First-principles data

[PBE] VTe2, nanosheet, +1.5% uniaxial strain in its plane, at right angles to a shortest lattice vector: max. atomic spin moment m_s = 1.025 μB, elastic strain energy = 1.021 meV per atom, 2D uniaxial stress σ (positive in tension) = 0.552 N/m
[PBEsol] AgCrS2 [R3m], +2% biaxial strain in the (0001) plane, other dimensions held: max. atomic spin moment m_s = 2.653 μB, elastic strain energy = 7.564 meV per atom, mean in-plane stress (negative in compression) = 3.333 GPa [observed: AgCrS2 (R3m): ordered moment 2.66 μB (for Cr, at 1.5 K, by neutron diffraction, on a powder)]
[r²SCAN] NaCaCrF6 [P-31c]: max. atomic spin moment m_s = 2.870 μB
[PBEsol] CuCrS2 [R3m], +3% biaxial strain in the (0001) plane: max. atomic spin moment m_s = 2.654 μB, elastic strain energy = 12.87 meV per atom [observed: unstrained CuCrS2 (R3m): ordered moment 2.37 μB (for Cr, by neutron diffraction)]
[PBEsol] cubic Sr2NiMoO6, +4.5% shear strain between [001] and [110] (remark: doubtful): max. atomic spin moment m_s = 1.552 μB, elastic strain energy = 5.898 meV per atom [observed: unstrained Sr2NiMoO6 (I4/m): ordered moment 1.88 μB (for Ni, 20 K, neutron powder diffraction)]
[PBE+U] Tl3CrF6 [Fm-3m]: max. atomic spin moment m_s = 2.920 μB
[SCAN] Hf3VO8 [C2/m]: max. atomic spin moment m_s = 0.990 μB
[PBE] Mg4OsN4 [P-43m] (remark: doubtful): max. atomic spin moment m_s = 1.122 μB
[PBE+U] BaCu3V4O12 [R-3]: max. atomic spin moment m_s = 1.050 μB
[rSCAN] CdMn2O3 [C2/m], spins alternating (010) planes: max. atomic spin moment m_s = 4.525 μB
[PBEsol] Cu2AgF3 [P-3m1]: max. atomic spin moment m_s = 0.157 μB
[TPSS] HfVTi2O8 [Cmmm], on the lattice of HfNbTi2O8: max. atomic spin moment m_s = 0.907 μB
[r²SCAN] Ba4La2Fe6O13 [Fmmm]: max. atomic spin moment m_s = 3.460 μB
[PBE+U] MgCr3Fe2O8 [Cm]: max. atomic spin moment m_s = 4.300 μB
[r²SCAN] CaMnSe2 [I41/amd]: max. atomic spin moment m_s = 4.474 μB
[r²SCAN] CoF2 [P42/mnm]: max. atomic spin moment m_s = 2.592 μB [observed: ordered moment 2.57 μB (for Co, at a low temperature)]
[PBE+D3(BJ)] NdOI [P4/nmm], at 4 GPa: max. atomic spin moment m_s = 2.868 μB
[optB88-vdW] MnZnO2 [Pmc21]: max. atomic spin moment m_s = 4.523 μB
[PBEsol] EuCo2Al9 [P6/mmm]: max. atomic spin moment m_s = 6.745 μB
[rev-vdW-DF2] CdCl2-type NiI2: max. atomic spin moment m_s = 1.149 μB [observed: ordered moment 1.6 μB (for Ni, 4.2 K, neutron diffraction)]
[PBE+U] Pb2FeV2O8 [P21/m]: max. atomic spin moment m_s = 3.720 μB
[PBE+U] Ag2NiSi2O6 [Fdd2]: max. atomic spin moment m_s = 1.800 μB
[HSE03] CaMnAsBi [I4/mmm], +1.5% biaxial strain in the (001) plane: max. atomic spin moment m_s = 4.147 μB
[WC] MnBr2 [C2/m]: max. atomic spin moment m_s = 4.279 μB [observed: MnBr2 (trigonal, P-3m1): ordered moment 5 μB (for Mn, 1.35 K)]